Benchmark for C6H8O4 (P-1)

Volume
- calculated, r2SCAN+rVV10: 8.599 Å³/atom
- calculated, rVV10: 8.828 Å³/atom
- calculated, r2SCAN+D3(BJ): 8.75 Å³/atom
- calculated, SevenNet-0+D3(BJ) (machine-learned potential): 8.774 Å³/atom
- calculated, HSE06+D3: 9.084 Å³/atom
- experiment: 9.30 Å³/atom (150 K, diffraction)